| Formula | Symmetry | Functional | Remark | Formation energy from the elements [eV per atom] | measured |
|---|---|---|---|---|---|
| IrNiSi | P-62m | LDA | doubtful: it includes the strain energy of another functional's geometry | -0.54 | - |
| CeNi$_2$B$_2$C | I4/mmm, No. 139 | rev-vdW-DF2 | doubtful: it includes the strain energy of another functional's geometry | -0.51 | - |
| BaSi | Cmcm | PBE+D3 | doubtful: it includes the strain energy of another functional's geometry | -0.47 | formation enthalpy -100 kJ/mol (give or take 0.03, by Knudsen effusion) |
| GeAs | I4mm, No. 107 | AM05 | doubtful: it includes the strain energy of another functional's geometry | 0.03 | - |